First-principles data

In4NPAs2 (P-4m2)
functional: DFT-PBEsol
remark: without LO-TO splitting
top zone-centre optical mode: 379 cm^-1

InBiSi2O7 (C2)
functional: vdW-DF3-opt1
CBM effective mass: 1.16 mₑ

PbZn4S5 (I4/mmm)
functional: vdW-DF
density of electronic states g(E) within roughly 0.2 eV on either side of the Fermi level: 0.093 states/eV per atom

Cs2U2O7 (C2/m), +2.25% biaxial strain in the (001) plane, other dimensions held
functional: B3PW91
calculated VBM–CBM gap: 3.75 eV

FeTi2Si2 (P4/mbm)
functional: DFT-PBEsol
ΔH_f: -0.76 eV atom⁻¹

Au5Zn3 (P4/mmm), under biaxial strain of +1% in the (001) plane
functional: PET-MAD-S 1.6 (machine-learned potential)
strain energy per atom: 0.526 meV/atom
⟨σ_∥⟩ (tension positive): 0.546 GPa

C6H6BFO2 (P21/c), +2% biaxial strain in the (010) plane, other dimensions held
functional: DFT-r2SCAN
remark: doubtful
CBM effective mass: 3.21 mₑ

CdZnTe2 (R3m), -3% equibiaxial strain in (0001), other strain components zero
functional: optB88-vdW
strain energy per atom: 18.34 meV/atom
⟨σ_∥⟩ (tension positive): -3.236 GPa

Ti4NbW3Cu4 (P-1)
functional: MACE-MPA-0 (machine-learned potential)
volume: 15.1 A^3/atom

C6H13ClN2 (Cmc21), under 1 GPa pressure
functional: r2SCAN+D3(BJ)
unit-cell parameter b: 10.03 angstrom
c-axis lattice parameter: 9.596 angstrom
volumetric mass density: 1.489 g/cc
avg. NN distance r_NN: 1.143 angstrom
d_min(H–first shell): 1.054 angstrom
largest H–ligand distance in the first coordination shell: 1.090 angstrom
experimental value: C6H13ClN2 (Cmc21): a = 7.263, b = 10.065, c = 10.079 Å (120 K, diffraction, on the paper's own axes)

WFe5 (P-62m)
functional: v2-sregTM
remark: doubtful
density of electronic states g(E) within roughly 0.2 eV on either side of the Fermi level: 1.157 states/eV per atom

Fe3Sn (Pm-3n)
functional: PET-OMat-S (machine-learned potential)
lowest zone-center optical phonon frequency (negative if imaginary): 50.10 cm^-1

UCo2Ge2 (I4/mmm), under biaxial strain of +0.8% in the (001) plane
functional: DFT-r2SCAN
magnetization M: 0.80 μ_B/atom

C11H17NS3 (P1)
functional: HSE06+D3
volume: 9.9 A^3/atom

Sc3Ag3VTe8 (R-3m), under 6 GPa pressure
functional: N12
calculated VBM–CBM gap: 0.00 eV

Nb4Li3 (P6/mmm)
functional: r2SCAN+rVV10
ΔH_f: 0.46 eV atom⁻¹

LiAg2SbSe4 (P-42m)
functional: DFT-PBEsol
volumetric mass density: 4.215 g/cc
avg. NN distance r_NN: 2.575 angstrom
cell length a: 6.395 angstrom
c-axis lattice parameter: 6.361 angstrom
mean distance between the antimony site and the 4 closest atoms: 2.506 angstrom

PdNiAuIn (Pmmm)
functional: DFT-PBEsol
Debye temperature derived from elastic moduli: 298.7 K

Cu2V2Se3S3 (Pm), -1.5% uniaxial strain along [001]
functional: optB88-vdW
density of electronic states g(E) within roughly 0.2 eV on either side of the Fermi level: 0.574 states/eV per atom

C6H6N2OSe2 (P21)
functional: r2SCAN+D3(BJ)
volume: 11.5 A^3/atom

MgSnAs2O8 (C2/m)
functional: HSE06+BSE
real part of the complex refractive index at 589 nm with excitonic effects: 1.871

NbWGe2Si2 (C2/m), +1.6% equibiaxial strain in (001), other strain components zero
functional: revTPSS
density of electronic states g(E) within roughly 0.2 eV on either side of the Fermi level: 0.262 states/eV per atom

ScBi3Se4Te2 (Cm)
functional: r2SCAN+D3(BJ)
remark: doubtful: it includes the strain energy of another functional's geometry
ΔH_f: -0.70 eV atom⁻¹

TiCr2NbO8 (C222), lattice parameters set to TiV2NbO8 values
functional: DFT-r2SCAN
avg. NN distance r_NN: 1.934 angstrom
mean distance between the chromium site and the 6 closest atoms: 1.958 angstrom

SrCaS4 (P4/nbm)
functional: DFT-HSE06
strong optical absorption onset E_onset at 10 μm⁻¹: 4.017 eV
reflectance at 589 nm: 15.96 %
refractive index at a wavelength of 589 nm: 2.330
extinction coefficient at 589 nm: 0.000
refractive index at a wavelength of 193 nm: 2.724
extinction coefficient at 193 nm: 1.990

CoNi3Ge2 (P4mm), +2.4% equibiaxial strain in (001), other strain components zero
functional: DFT-PBEsol
reflectance at 589 nm: 58.19 %
refractive index at a wavelength of 589 nm: 3.067
extinction coefficient at 589 nm: 3.578
refractive index at a wavelength of 193 nm: 1.387
extinction coefficient at 193 nm: 1.959

Cs2BaO2 (P-1)
functional: MACE-MPA-0 (machine-learned potential)
modulus of rigidity (Hill average): 5.34 GPa
Young's modulus (Voigt–Reuss–Hill average): 14.00 GPa
VRH Poisson's ratio: 0.312
polycrystalline P-wave velocity: 2.095 km/s
isotropic aggregate V_S: 1.095 km/s
Debye temperature derived from elastic moduli: 114.3 K

TiRh4Zn2Ge (P4/mmm), +2% equibiaxial strain in (001), other strain components zero
functional: DFT (LDA)
density of electronic states g(E) within roughly 0.2 eV on either side of the Fermi level: 0.357 states/eV per atom

HfCrRuAl (F-43m)
functional: DFT-HSE06
max. atomic spin moment m_s: 3.384 μB

YBiO2Se (Cmcm), +1.2% biaxial strain in the (100) plane
functional: DFT-HSE06
cell length a: 5.407 angstrom
unit-cell parameter b: 12.22 angstrom
c-axis lattice parameter: 5.500 angstrom
volumetric mass density: 7.472 g/cc
avg. NN distance r_NN: 2.464 angstrom
d_min(O–first shell): 2.256 angstrom

Ca2Ta2O7 (Fd-3m)
functional: LAK
CBM effective mass: 0.73 mₑ

Mo4Te7Se (Cm), -1.2% biaxial strain in the (100) plane
functional: rev-vdW-DF2
volume: 24.3 A^3/atom